Q: What does PBE0 give for Bi2WO6 (space group Pca21)?
A: The calculated band gap is 4.3 eV.

Q: What does r2SCAN0 give for YCd4O(BO3)3 (space group Cm)?
A: The calculated band gap is 4.9 eV.

Task: estimate the QSGW result for Na2CdSnS4 (space group C2) (after r2SCAN+rVV10 structural relaxation).
Answer: calculated band gap 4.3 eV

Task: estimate the G0W0@HSE06 result for chalcopyrite CdSnAs2 (space group I-42d) (on the HSE06 structure).
Answer: calculated band gap 0.2 eV
Measurements on it find a band gap of 0.26 eV (chalcopyrite).

Task: estimate the BEEF-vdW result for Cs2MgGe3Se8 (space group P212121).
Answer: calculated band gap 1.5 eV
Measurements on it find a band gap of 2.04 eV (orthorhombic).

Q: What does B3LYP give for CdCl2-type nickel iodide (remark: it relaxed far from the starting structure)?
A: The calculated band gap is 2.6 eV.
In the lab, it shows a band gap of 1.8 eV (single crystal, 100 K, photoconductivity).

Task: estimate the HSE06+D3 result for alpha-tin monoxide.
Answer: calculated band gap 0.0 eV
In the lab, it shows a band gap of 0.7 eV.

Q: What does QSGW with the vertex give for indium(III) telluride (space group Imm2) (after r2SCAN+rVV10 structural relaxation)?
A: The calculated band gap is 1.2 eV.
Experiment gives In2Te3 (α, F-43m) a band gap of 1.1 eV (298 K).

Task: estimate the r2SCAN0 result for tantalum trichloride (space group C2/m).
Answer: calculated band gap 2.3 eV

Task: estimate the HSE06, corrected for spin-orbit coupling result for calcium tungstate (space group I4_1/a).
Answer: calculated band gap 5.8 eV

Q: What does HSE06 give for K2CuNbS4 (space group Fddd) (after r2SCAN+rVV10 structural relaxation)?
A: The calculated band gap is 3.0 eV.

Task: estimate the DD-RSH-CAM with spin-orbit coupling result for 1T-platinum disulfide (after r2SCAN+rVV10 structural relaxation).
Answer: calculated band gap 1.1 eV
Experiment gives it a band gap of 0.7 eV (powder, quoted from Hulliger).

Q: What does G0W0@HSE06 give for KSb5S8 (space group Pc) (after r2SCAN+rVV10 structural relaxation)?
A: The calculated band gap is 2.5 eV.
Experimentally, KSb5S8 (Pc) has an optical gap of 1.82 eV (crystalline).

Q: What does G0W0@r2SCAN, plus r2SCAN's shift by spin-orbit coupling give for tetragonal red lead (with r2SCAN cell and atomic positions)?
A: The calculated band gap is 2.5 eV.
In experiments on Pb3O4 (P42/mbc), the band gap is 2.14 eV (red lead).

Q: What does r2SCAN+rVV10 give for Re4Si7 (space group Cm)?
A: The calculated band gap is 0.0 eV.
In the lab, ReSi1.75 (alloy, triclinic, P1) shows a band gap of 0.12 eV (298 K, indirect, optical measurements).

Q: What does PBE0 give for B1 barium telluride?
A: The calculated band gap is 3.0 eV.

Q: What does HSE06 give for chalcopyrite cadmium silicon arsenide?
A: The calculated band gap is 1.5 eV.
Measurements on CdSiAs2 (I-42d) find a band gap of 1.6 eV.

Task: estimate the r2SCANh result for zero-dimensional perovskite Cs4PbBr6 (space group R-3c).
Answer: calculated band gap 4.9 eV
Experimentally, it has an optical gap of 3.9 eV (Pb2+ A-band transition energy).

Task: estimate the HSE06 result for K2Mn(SO4)2·2H2O (space group P-1) (structure from r2SCAN with a Hubbard U correction).
Answer: calculated band gap 5.9 eV

Q: What does rVV10 give for defect stannite HgIn2Te4?
A: The calculated band gap is 0.2 eV.
In experiments on it, the band gap is 0.9 eV (defect stannite, single crystal, 300 K, direct, E perpendicular to c, electroreflectance).

Q: What does HSE06 give for SrSn2Se4 (space group Fdd2) (on the r2SCAN+rVV10 structure) (remark: it relaxed far from the starting structure)?
A: The calculated band gap is 1.9 eV.

Q: What does QSGW with the vertex give for B3 aluminum antimonide (after r2SCAN+rVV10 structural relaxation)?
A: The calculated band gap is 2.0 eV.
Experiment gives it a band gap of 1.65 eV (zincblende).

Q: What does HSE06 give for KInS2 (space group C2/c) (after r2SCAN+rVV10 structural relaxation)?
A: The calculated band gap is 3.2 eV.

Task: estimate the PBE0 result for Ba2GdInTe5 (space group Cmc2_1) (after r2SCAN+rVV10 structural relaxation).
Answer: calculated band gap 2.0 eV

Q: What does PBE0 give for CsMnBr3 (space group P63/mmc)?
A: The calculated band gap is 5.5 eV.

Task: estimate the evGW0 result for Zn2MoO4(SeO3) (space group P2_1) (with r2SCAN cell and atomic positions).
Answer: calculated band gap 6.7 eV

Q: What does r2SCAN0 give for LuFe2O4 (space group R-3m)?
A: The calculated band gap is 2.2 eV.
In experiments on it, the optical gap is 0.5 eV (roughly, the onset of charge transfer from Fe²⁺ to Fe³⁺, at an unstated temperature, from optical transmittance, on a single crystal).

Task: estimate the DD-RSH-CAM with spin-orbit coupling result for Rb2Cu2TiS4 (space group P4_2/mcm) (with r2SCAN cell and atomic positions).
Answer: calculated band gap 3.6 eV
Experimentally, it has a band gap of 2.19 eV (optical absorption).

Q: What does B3LYP give for Pb2V2O5(SeO3)2 (space group P-1)?
A: The calculated band gap is 4.2 eV.
In the lab, Pb2V2O5(SeO3)2 (triclinic) shows a band gap of 2.39 eV.

Q: What does G0W0@PBE give for demicheleite-(Br) (bismuth sulfobromide) (space group Pnma) (after r2SCAN+rVV10 structural relaxation)?
A: The calculated band gap is 2.7 eV.
In the lab, BiSBr (Pnma) shows a band gap of 1.95 eV (experimental value quoted from Springer Materials).

Q: What does PBE+U give for manganese orthosilicate (space group Pnma)?
A: The calculated band gap is 2.6 eV.

Q: What does LC-ωPBE give for boron carbide (space group Cm) (with r2SCAN cell and atomic positions)?
A: The calculated band gap is 8.6 eV.
Experiment gives B4C (rhombohedral, R-3m) a band gap of 2.1 eV (298 K, listed as direct).